Experiment gives Y2Si2O7 (P21/m) a volume of 12.79 Å³/atom (diffraction). PET-OMat-S (machine-learned potential) predicts that y-yttrium pyrosilicate has a V/N of 13.2 Å^3/atom.
Experiment gives CdSe (wurtzite, P63mc) a zone-centre TO phonon of 172 cm⁻¹ (E1 (E perpendicular to c)). DFT (PBEsol) predicts that CdSe (Fm-3m) (remark: without LO-TO splitting) has a top zone-centre optical mode of 99 1/cm.
DFT (PBEsol) predicts that Zn2MgO3 (C2/m) (under uniaxial strain of -0.8% in the [100] direction) has an a of 15.49 angstrom, a cell length b of 3.016 angstrom, a unit-cell parameter c of 5.210 angstrom, a volumetric mass density of 5.863 g/cm3, a mean nearest-neighbour (NN) spacing of 2.110 angstrom and a min. Mg–1NN distance of 2.098 angstrom.
DFT (PBE) predicts that Sc5InN6 (C2/m) (-0.8% biaxial strain in the (001) plane) has a hole effective mass mh* harmonically averaged over directions of 0.512 m₀, a strain energy Es of 2.002 meV/atom and a direction-averaged in-plane stress σip (positive for tension) of -3.270 GPa.
PET-OMat-S (machine-learned potential) gives NiCuSnBi (Pmm2) a bulk modulus K of 80 GPa.
PET-OMat-S (machine-learned potential) predicts that Al2PdGe2 (P-3m1) has a V/N of 18.4 Å^3/atom.
Experiment gives Tl (Im-3m) a C11 of 43 GPa (at 523 K, by inelastic neutron scattering), a C12 of 39 GPa (at 523 K, by inelastic neutron scattering) and a C44 of 12 GPa (at 523 K, by inelastic neutron scattering). Experiment gives Tl (P63/mmc) a Young's modulus of 8 GPa (298 K). Experiment gives Tl (hexagonal, P63/mmc) a shear modulus of 2.8 GPa. DFT (PBE) predicts that Tl (Im-3m) has a Fermi-surface average of vF of 12.12 10⁵ m/s, a G_Hill of 5.57 GPa, an aggregate Young's modulus Y (VRH) of 15.62 GPa, an elastic constant C11 of 29.78 GPa, an elastic constant C12 of 24.56 GPa and an elastic constant C44 of 9.22 GPa.
DFT (PBE) predicts that NaAgClBr (R3m) (+3% biaxial strain in the (0001) plane, other dimensions held) has a strain energy Es of 7.203 meV/atom and a direction-averaged in-plane stress σip (positive for tension) of 1.609 GPa.
DFT (r2SCAN) gives a sheet of InI a mean nearest-neighbour (NN) spacing of 3.179 angstrom, a vertical height h between the lowest and highest atoms of 3.584 angstrom, an a of 4.895 angstrom and a mean bond length between the In site and its 5 nearest neighbours of 3.424 angstrom.
PET-OMat-S (machine-learned potential) gives TaYBa2F12 (C222) (under uniaxial strain of +2% in the [010] direction) a V/N of 16.1 Å^3/atom.
DFT (PBEsol) predicts that ordered Sn0.5Ge0.5O2 (Cmmm) (strained +2.25% in shear between [010] and [001]) has a strain energy Es of 1.222 meV/atom and a shear stress of 1.550 GPa.
PBE+D3(BJ) predicts that Sb10S3 (R-3m) has a V/N of 27.0 Å^3/atom.